We ran rVV10 on BClBrI [P21/m] (at 1 GPa) (remark: without LO-TO splitting) and found that its highest Γ-point phonon frequency is 839 1/cm.
We ran DFT-r2SCAN on Ge7S2Se2Te3 [R-3m] and found that its calculated direct gap Eg,dir is 0.251 eV.
We ran PET-MAD-S 1.6 (machine-learned potential) on ZnGeP2 [P-4m2] (ε_biax = +1% in the (001) plane) and found that its cell volume per atom is 20.2 Å^3/atom. In experiments on unstrained ZnGeP2 (I-42d), the volume is 20.05 Å³/atom (diffraction).
When Zn2GaAl [C2/m] (at 4 GPa) is calculated with MACE-MPA-0 (machine-learned potential), the softest optical mode frequency at q = 0 (negative if unstable) is 51.63 1/cm.
We ran DFT-r2SCAN on MgGeP2 [P-4m2] (under uniaxial strain of -1.5% in the [100] direction) and found that its total energy per atom referenced to zero strain is 1.907 meV per atom and its uniaxial normal stress (compression negative) is -1.827 GPa.
When Hg3ZnSTe3 [Amm2] is calculated with DFT-r2SCAN, the ρ is 7.199 g/cm³, the average nearest-neighbor distance ⟨dNN⟩ is 2.657 angstrom, the cell length a is 4.409 angstrom, the lattice constant b is 8.970 angstrom, the c-axis lattice parameter is 12.62 angstrom and the average distance d_avg from Hg to the 4 nearest atoms is 2.777 angstrom.
We ran PET-OMAD-S (machine-learned potential) on Au5Ag [Cmmm] (under uniaxial strain of +1% in the [010] direction) and found that its softest optical mode frequency at q = 0 (negative if unstable) is 65.70 1/cm.
When ScBi2O4Br [P4/mmm] is calculated with DFT-HSE06, the calculated band gap Eg is 2.58 eV.